Simulation summary

Calculations on the Ge<sub>Sb</sub> defect (next to 2 B and 2 Ga) in Ga<sub>4</sub>BAs<sub>3</sub>Sb<sub>2</sub> [#8] (1 of 10 replaced) with HSE06 hybrid DFT yield a computed largest E<sub>g</sub> near the Fermi energy of 0.782 eV and a computed E<sub>LUMO</sub> − E<sub>HOMO</sub> of 0.000 eV.

Calculations on Cu<sub>3</sub>AsS<sub>4</sub> [#31] with r2SCAN meta-GGA yield a computed largest E<sub>g</sub> near the Fermi energy of 1.001 eV and a computed E<sub>LUMO</sub> − E<sub>HOMO</sub> of 0.154 eV. In experiments on it, the band gap is 1.24 eV.

Calculations on the neutral O<sub>i</sub> defect in Tl<sub>2</sub>CO<sub>3</sub> [#12] (supercell of 36 atoms) with HSE06 hybrid DFT yield a computed largest E<sub>g</sub> near the Fermi energy of 2.992 eV and a computed E<sub>LUMO</sub> − E<sub>HOMO</sub> of 2.992 eV.

Calculations on C substituting for N (site 4 of 7) in Al2B5N7 [R3m] (14.3% C) with HSE06 hybrid DFT yield a computed largest E<sub>g</sub> near the Fermi energy of 1.018 eV and a computed E<sub>LUMO</sub> − E<sub>HOMO</sub> of 0.000 eV.

With HSE06 hybrid DFT, we obtain for the Ta<sub>Cu</sub> defect in chalcopyrite CuBSe<sub>2</sub> (1 of 8 replaced) a computed largest E<sub>g</sub> near the Fermi energy of 1.107 eV and a computed E<sub>LUMO</sub> − E<sub>HOMO</sub> of 0.658 eV.

With HSE06 hybrid DFT, we obtain for Sr2ZnTe2F2 [P-4m2] a computed largest E<sub>g</sub> near the Fermi energy of 2.691 eV and a computed E<sub>LUMO</sub> − E<sub>HOMO</sub> of 2.691 eV.

Calculations on the Te<sub>As</sub> defect in chalcopyrite ZnSiAs<sub>2</sub> (doped with 5% tellurium) with r2SCAN meta-GGA yield a computed largest E<sub>g</sub> near the Fermi energy of 1.442 eV and a computed E<sub>LUMO</sub> − E<sub>HOMO</sub> of 0.000 eV. In the lab, undoped ZnSiAs2 (chalcopyrite, I-42d) shows a band gap of 1.7 eV (298 K).

With vdW-DF2, we obtain for the Bi<sub>Pt</sub> defect (site 4 of 4) in a sheet of ordered PtS<sub>0.75</sub>Se<sub>1.25</sub> (doped with 12.5% bismuth) (remark: doubtful) a computed largest E<sub>g</sub> near the Fermi energy of 0.492 eV.

Calculations on the neutral V<sub>Fe</sub> defect (site 2 of 3) in Fe<sub>2</sub>Ge<sub>3</sub> [#116] (supercell of 40 atoms) with HSE06 hybrid DFT (remark: doubtful: the run may have ended in a false, metastable or unconverged electronic or spin state) yield a computed largest E<sub>g</sub> near the Fermi energy of 0.234 eV and a computed E<sub>LUMO</sub> − E<sub>HOMO</sub> of 0.234 eV.

With evGW0@r²SCAN, we obtain for the Ge<sub>Sn</sub> defect in LiSnBr<sub>3</sub> [#161] (1 of 8 replaced) a computed largest E<sub>g</sub> near the Fermi energy of 4.844 eV and a computed E<sub>LUMO</sub> − E<sub>HOMO</sub> of 4.844 eV.

Calculations on Br substituting for O in Ge2N2O [Cmc21] (25% Br) with HSE06 hybrid DFT yield a computed largest E<sub>g</sub> near the Fermi energy of 3.250 eV and a computed E<sub>LUMO</sub> − E<sub>HOMO</sub> of 0.000 eV.

Calculations on the neutral O<sub>i</sub> defect in RbNaTeBr<sub>6</sub> [#149] (supercell of 27 atoms) with HSE12 yield a computed largest E<sub>g</sub> near the Fermi energy of 3.019 eV and a computed E<sub>LUMO</sub> − E<sub>HOMO</sub> of 3.019 eV.

Calculations on SnSi<sub>2</sub>Ge<sub>3</sub> [#9] with DFT (PBEsol) yield a computed largest E<sub>g</sub> near the Fermi energy of 0.326 eV and a computed E<sub>LUMO</sub> − E<sub>HOMO</sub> of 0.326 eV.

With HSE12s, we obtain for SrBiBS4 [P-1] a computed largest E<sub>g</sub> near the Fermi energy of 2.524 eV and a computed E<sub>LUMO</sub> − E<sub>HOMO</sub> of 2.524 eV.

Calculations on the Ge<sub>Al</sub> defect (site 1 of 2) in AlH<sub>3</sub> [#63] (1 of 18 replaced) with HSE06 hybrid DFT yield a computed largest E<sub>g</sub> near the Fermi energy of 2.757 eV and a computed E<sub>LUMO</sub> − E<sub>HOMO</sub> of 0.000 eV. As measured, undoped AlH3 (R-3c) has an optical gap of 3.72 eV (powder, UV-vis diffuse reflectance absorption edge).

With r²SCANh, we obtain for Sr<sub>2</sub>ZrMnO<sub>6</sub> [#225] (remark: not the ground state) a computed largest E<sub>g</sub> near the Fermi energy of 3.149 eV, a computed E<sub>LUMO</sub> − E<sub>HOMO</sub> of 3.149 eV and a largest on-site spin moment of 2.659 Bohr magnetons.

Calculations on the neutral V<sub>P</sub> defect (7-fold site) in Ca<sub>2</sub>Mg<sub>2</sub>CuP<sub>3</sub> [#194] (supercell of 48 atoms) with HSE06 hybrid DFT yield a computed largest E<sub>g</sub> near the Fermi energy of 0.826 eV, a computed E<sub>LUMO</sub> − E<sub>HOMO</sub> of 0.126 eV, a total magnetic moment per cell of 1 Bohr magnetons and a largest on-site spin moment of 0.033 Bohr magnetons.

With HSE12, we obtain for Mg<sub>3</sub>Sn<sub>5</sub>O<sub>8</sub> [#6] a computed largest E<sub>g</sub> near the Fermi energy of 1.359 eV and a computed E<sub>LUMO</sub> − E<sub>HOMO</sub> of 1.359 eV.

With DD-RSH-CAM, we obtain for Mn substituting for Ge in post-perovskite MgGeO3 [Cmcm] (1 in 6) a computed largest E<sub>g</sub> near the Fermi energy of 5.365 eV, a computed E<sub>LUMO</sub> − E<sub>HOMO</sub> of 5.365 eV, a total magnetic moment per cell of 3 Bohr magnetons and a largest on-site spin moment of 3.038 Bohr magnetons. Experiment gives undoped MgGeO3 (Pbca) an optical gap of 5.68 eV (polycrystal, 295 K, diffuse reflectance).

Calculations on Li<sub>2</sub>MgZrSe<sub>4</sub> [#10] with HSE06 hybrid DFT yield a computed largest E<sub>g</sub> near the Fermi energy of 1.302 eV and a computed E<sub>LUMO</sub> − E<sub>HOMO</sub> of 1.302 eV.

With HSE06 hybrid DFT, we obtain for 2H delafossite CuAlO<sub>2</sub> a computed largest E<sub>g</sub> near the Fermi energy of 3.492 eV and a computed E<sub>LUMO</sub> − E<sub>HOMO</sub> of 3.492 eV.

Calculations on chalcopyrite CdSnAs<sub>2</sub> with r²SCAN0 (remark: doubtful) yield a computed largest E<sub>g</sub> near the Fermi energy of 0.895 eV and a computed E<sub>LUMO</sub> − E<sub>HOMO</sub> of 0.895 eV. In the lab, it shows a band gap of 0.26 eV (chalcopyrite).

With HSE06 hybrid DFT, we obtain for Zn substituting for In (site 1 of 3) in YSc2In3N6 [Pmm2] (1 in 6) a computed largest E<sub>g</sub> near the Fermi energy of 2.308 eV and a computed E<sub>LUMO</sub> − E<sub>HOMO</sub> of 0.000 eV.

Calculations on As substituting for P (site 2 of 3) in alpha-Zn3P2 [P42/nmc] (1 in 16) with r2SCAN meta-GGA yield a computed largest E<sub>g</sub> near the Fermi energy of 0.618 eV and a computed E<sub>LUMO</sub> − E<sub>HOMO</sub> of 0.618 eV. In experiments on undoped Zn3P2 (P42/nmc), the band gap is 1.5 eV.

With EV93, we obtain for the Se<sub>Te</sub> defect (site 1 of 2) in ordered Mg<sub>0.5</sub>Cd<sub>0.5</sub>Te [#26] (doped with 6.25% selenium) a computed largest E<sub>g</sub> near the Fermi energy of 2.029 eV and a computed E<sub>LUMO</sub> − E<sub>HOMO</sub> of 2.029 eV.

Calculations on double perovskite Sr<sub>2</sub>YTaO<sub>6</sub> with HSE06 hybrid DFT yield a computed largest E<sub>g</sub> near the Fermi energy of 5.513 eV and a computed E<sub>LUMO</sub> − E<sub>HOMO</sub> of 5.513 eV. As measured, it has a band gap of 4.7 eV (powder, diffuse reflectance).

With RS-DDH, we obtain for the neutral V<sub>Te</sub> defect (site 3 of 5) in Mg<sub>3</sub>Cd<sub>3</sub>STe<sub>5</sub> [#156] (supercell of 48 atoms) a computed largest E<sub>g</sub> near the Fermi energy of 1.805 eV and a computed E<sub>LUMO</sub> − E<sub>HOMO</sub> of 1.805 eV.

Calculations on Te substituting for I (site 1 of 2) in Na2SrSnI6 [R3] (1 in 18) with DFT-LDA yield a computed largest E<sub>g</sub> near the Fermi energy of 2.324 eV and a computed E<sub>LUMO</sub> − E<sub>HOMO</sub> of 0.126 eV.

With HSE06 hybrid DFT, we obtain for MgAg<sub>2</sub>GeS<sub>4</sub> [#82] a computed largest E<sub>g</sub> near the Fermi energy of 2.459 eV and a computed E<sub>LUMO</sub> − E<sub>HOMO</sub> of 2.459 eV.

Calculations on the neutral V<sub>Cd</sub> defect in rhombohedral CdSnO<sub>3</sub> (supercell of 40 atoms) with r2SCAN meta-GGA yield a computed largest E<sub>g</sub> near the Fermi energy of 1.910 eV and a computed E<sub>LUMO</sub> − E<sub>HOMO</sub> of 0.000 eV. Experiment gives undoped CdSnO3 (ilmenite, R-3) a band gap of 3.07 eV.

Calculations on a two-dimensional (2D) nanosheet of ordered PtS<sub>0.5</sub>Se<sub>1.5</sub> with HSE06 hybrid DFT yield a computed largest E<sub>g</sub> near the Fermi energy of 2.040 eV and a computed E<sub>LUMO</sub> − E<sub>HOMO</sub> of 2.040 eV.

With r2SCAN meta-GGA, we obtain for Ca<sub>8</sub>N<sub>4</sub>Se [#119] a computed largest E<sub>g</sub> near the Fermi energy of 0.980 eV and a computed E<sub>LUMO</sub> − E<sub>HOMO</sub> of 0.980 eV.